Simulation summary

When CsICl2 (R-3m) is measured, the volume is 35.27 Å³/atom (diffraction). PBEsol gives CsICl2 (space group R-3m, no. 166) an atomic volume of 34.4 A^3/atom. TM predicts that chalcopyrite MgGeSb2 has an atomic volume of 30.7 A^3/atom. vdW-DF-C09 gives Pd2AuAl3 (space group P4/mmm, no. 123) an atomic volume of 14.9 A^3/atom. r²SCAN+rVV10 predicts that Pb2MnI6 (space group P-31m) has an atomic volume of 39.9 A^3/atom.